formula	symmetry	system	expt.	theory	remark	result
AlMoB MAB phase(001)	-	4.6 Å slab	-	DFT-PBEsol	doubtful: the k-mesh, or the interpolation on it, may be too coarse	work function 4.43 eV
ordered W0.5Mo0.5S2	Pmma	neutral Cu interstitial defect, 24-site supercell, all Δμ = 0 relative to the elemental phases	-	rev-vdW-DF2	-	formation energy 1.56 eV
AlZnMn2	P4/mmm	-	-	PET-OMat-S (machine-learned potential)	-	bulk modulus 103 GPa
3R-CaSi2	R-3m	-	CaSi2 (P-3m1): volume = 22.25 Å³/atom (diffraction)	SevenNet-0 (machine-learned potential)	-	volume 22.6 Å³/atom